DFT results

Within DFT-PBEsol, the cesium indium iodide CsInI2 (P-3m1) is found to have a theoretical minimum direct band gap of 2.456 eV.
Within optB88-vdW, neutral Nb on the W site (Nb_W) in niobium tungsten molybdenum selenide NbW2MoSe8 (P-6m2) (36-atom cell, from the pure elements) (remark: doubtful: it includes the strain energy of another functional's geometry) is found to have a defect formation enthalpy ΔH_f of -0.85 eV.
ordered Cd0.5Zn0.5Se0.5Te0.5 (R3m) was studied in DFT-PBE, where its theoretical maximum bandgap in the neighbourhood of the Fermi energy equals 0.606 eV and its theoretical HOMO-LUMO gap equals 0.606 eV.
intermetallic CoFe (R-3m) was studied in EAM (force field), where its cell volume per atom equals 11.3 Å³ per atom. In experiments on CoFe (Pm-3m), the volume is 11.66 Å³/atom (diffraction).